Computed values

Within r²SCAN, LuCo2Sn (Fm-3m, #225) is found to have a density of 10.62 g/cm³, an energy above competing phases of 57 meV/atom, a cohesive energy of 4.55 eV/atom and a states at Fermi level of 0.25 per eV per atom.

CsWCl6 (C2/c, #15) was studied in r²SCAN+U+rVV10, where its energy of formation equals -1.38 eV per atom.

Within r²SCAN+U, BaMn3O4 (Pmn21, #31) is found to have an energy of formation of -2.17 eV per atom.

Within r²SCAN+U, MnF2 (P21/c, #14) is found to have a largest atomic moment of 4.25 μB, a magnetisation of 0.00 T and a lead of parallel spins over the best other order of -14 meV per magnetic atom. In the lab, MnF2 (rutile, P42/mnm) shows an ordered moment of 5 μB (for Mn).

ZrSnCl6 (P31c, #159) was studied in G0W0 from r²SCAN, where its calculated excess of the least direct gap over the band gap by G0W0, before the exciton equals 0.03 eV.

CaTa2O6 (Pmc21) was studied in GGA-PBE, where its density equals 6.92 g/cm³, its energy above competing phases equals 21 meV/atom and its cohesive energy equals 7.10 eV/atom.

Within r²SCAN, GaAlAs2 (R3m) is found to have a net moment of 0.00 μB per atom.

Within r²SCAN, ZrNi2Al5 (I4/mmm) is found to have an energy of formation of -0.62 eV per atom.

Rb3RuO4 (I-42m) was studied in r²SCAN, where its energy of formation equals -1.38 eV per atom.

Within r²SCAN+rVV10, Rb2PdI5 (C2/m, #12) is found to have a volume of 41.2 Å³ per atom.

CrNi2B4 (P42/mmc, #131) was studied in r²SCAN, where its volume equals 7.8 Å³ per atom.

ThCr2Si2-type BaRu2As2 was studied in r²SCAN, where its volume equals 21.5 Å³ per atom.

EuIrZn2 (Cmcm) was studied in r²SCAN, where its largest atomic moment equals 6.68 μB, its magnetisation equals 0.00 T, its size of the spin polarisation at Fermi level equals 0.0 % and its lead of parallel spins over the best other order equals -10 meV per magnetic atom.

RuOCl2F (Immm, #71) was studied in r²SCAN+rVV10, where its calculated least direct gap equals 0.60 eV.

Rh6Si2B (P-62m, #189) was studied in r²SCAN, where its net moment equals 0.00 μB per atom.

Within r²SCAN, Mo2BC (Cmcm, #63) is found to have a volume of 10.3 Å³ per atom.

Within GGA-PBE, Li2ScGe (Fm-3m) is found to have a density of 3.55 g/cm³, an energy above competing phases of 191 meV/atom, a cohesive energy of 3.09 eV/atom and a states at Fermi level of 0.41 per eV per atom.

rutile MoO2 (P42/mnm, #136) was studied in r²SCAN+U, where its spin polarisation of a current along its best direction equals 0.0 %, its largest altermagnetic splitting equals 0.00 eV, its mean altermagnetic splitting equals 0.000 eV and its lead of the best altermagnetic order over the best other equals -166.9 meV per magnetic atom.

La2OSeF2 (R-3m, #166) was studied in HSE06, where its net moment equals 0.00 μB per atom.

alpha-CdSO4 was studied in GGA-PBE, where its energy of formation equals -1.34 eV per atom. As measured, CdSO4 (Pmn21) has a formation enthalpy of -1.5999 eV/atom (298 K).

ordered Hg0.75Cd0.25Sb (P-1, #2) (treated as non-magnetic) was studied in r²SCAN, where its energy of formation equals 0.00 eV per atom.

Within r²SCAN, ordered Cs0.5K0.5FeO2 (C2221, #20) is found to have a volume of 17.5 Å³ per atom.

CsAu3Te2 (P-3m1, #164) was studied in HSE06 with spin-orbit coupling, where its excess of the least direct gap over the band gap by HSE06 with spin-orbit coupling equals 0.21 eV and its narrowing of HSE06's band gap by spin-orbit coupling equals 0.24 eV.

Within r²SCAN, ZrMnCu2Be2 (Cmmm, #65) is found to have an energy of formation of -0.13 eV per atom.

delafossite LaCuO2 (R-3m) was studied in GGA-PBE, where its net moment equals 0.00 μB per atom.

CsTi2ICl4 (C2/m, #12) was studied in r²SCAN+U+rVV10, where its lead of parallel spins over the best other order equals -74 meV per magnetic atom.

KTlO2 (R-3m, #166) was studied in r²SCAN+rVV10, where its bulk modulus equals 90 GPa.

VCoRh (I4mm, #107) was studied in r²SCAN, where its largest atomic moment equals 1.67 μB, its magnetisation equals 0.31 T and its size of the spin polarisation at Fermi level equals 72 %.

HgTe (P4/mcc) was studied in r²SCAN, where its density equals 6.43 g/cm³, its energy above competing phases equals 129 meV/atom and its cohesive energy equals 1.44 eV/atom. Experimentally, HgTe (F-43m) has a cohesive energy of 295 kJ/mol (heats of formation). Experimentally, HgTe (coloradoite, F-43m) has a density of 8.07 g/cm³ (natural mineral, specific gravity).

KFe4O7 (P312, #149) (element: K, temperature: 800, vacancies: 2) was studied in PET-OMat, by classical dynamics (remark: an upper limit), where its log10 of K's tracer diffusion coefficient (or its upper limit) at 800 K with 2% of its sites empty, in dynamics under a universal potential equals -7.09 cm²/s.

KGdTe4 (P4/nbm) was studied in r²SCAN, where its net moment equals 0.00 μB per atom.

Within r²SCAN, PdF3 (P-31c) is found to have a largest atomic moment of 1.26 μB, a magnetisation of 0.00 T and a lead of parallel spins over the best other order of -42 meV per magnetic atom. As measured, PdF3 (phase not stated) has a saturation moment per atom of 0.225 μB (4.2 K). As measured, PdF3 (R-3) has an ordered moment of 1.75 μB (powder, for Pd, neutron diffraction).